Nb<sub>2</sub>TiN<sub>3</sub> (P2/m) | LDA (remark: doubtful: it includes the strain energy of another functional's geometry) | enthalpy of formation -1.7 eV atom⁻¹
GeBi<sub>2</sub>Te<sub>4</sub> (R-3m), +2% (0001) biaxial strain, out-of-plane dimension fixed | rev-vdW-DF2 | average distance from each atom to its closest neighbor 3.078 Å | minimum distance from Bi to its nearest neighbors 3.097 Å | longest Bi–neighbour distance in the first coordination sphere 3.300 Å
luberoite (Pt<sub>5</sub>Se<sub>4</sub>), under biaxial strain of -4.5% in the (001) plane | PET-OMat-S (machine-learned potential) | energy difference ΔE with respect to the unstrained lattice 55.12 meV per atom | half-trace of the in-plane stress tensor (compression negative) -10.74 GPa
Fe<sub>2</sub>Co<sub>4</sub>ZnSi (R-3m) | PET-OMat-S (machine-learned potential) | lowest q = 0 optical phonon frequency ν<sub>opt</sub> (minus sign if imaginary) 146.6 cm⁻¹
Ca<sub>3</sub>ZnS<sub>4</sub> (Pm-3m) | PBEsol | enthalpy of formation -1.7 eV atom⁻¹
cubic Li<sub>2</sub>S | PET-OMat-S+D3(BJ) (machine-learned potential) (remark: without LO-TO splitting) | ω<sub>max</sub>(Γ) 410 cm⁻¹; vs measured: highest zone-centre phonon 373 cm⁻¹ (powder, Raman spectroscopy)
VWN<sub>2</sub> (Pmm2), under uniaxial strain of -2.4% in the [001] direction, other dimensions fixed | LAK | electronic density of states near the Fermi level (within about 0.2 eV) 0.467 states/eV per atom | average band velocity magnitude at E<sub>F</sub> 4.077 10⁵ m/s | energy difference ΔE with respect to the unstrained lattice 12.68 meV per atom | uniaxial stress (tension positive) -17.29 GPa
Ga<sub>3</sub>AlO<sub>6</sub> (Cm), under uniaxial strain of -2.4% in the [010] direction | PET-OMAD-S (machine-learned potential) | energy difference ΔE with respect to the unstrained lattice 5.502 meV per atom | uniaxial stress (tension positive) -7.166 GPa
1T-PtSe<sub>2</sub> (P-3m1), under uniaxial strain of -2% in the [0001] direction | PBE+D3(BJ) | a-axis length 3.785 Å | unit-cell parameter c 4.723 Å | mass per unit volume 10.00 g cm⁻³ | average distance from each atom to its closest neighbor 2.526 Å | minimum distance from Se to its nearest neighbors 2.526 Å | longest Se–neighbour distance in the first coordination sphere 2.526 Å; vs measured: unstrained PtSe2 (P-3m1): density 9.53 g/cm³; unstrained PtSe2 (trigonal, C6, P-3m1): a = 3.724, c = 5.062 Å
Sn<sub>4</sub>Ge<sub>3</sub> (C2/m), under biaxial strain of +1.2% in the (010) plane | PBE (remark: doubtful) | energy difference ΔE with respect to the unstrained lattice 0.910 meV per atom
ScGaAl<sub>2</sub>N<sub>4</sub> (Cm), under uniaxial strain of -4.5% in the [010] direction | PBE | computed minimum direct band gap 3.117 eV
Hf<sub>5</sub>NbN<sub>6</sub> (C2/m), under biaxial strain of -1.5% in the (001) plane | PET-OMat-S (machine-learned potential) | cell volume per atom 11 Å3/atom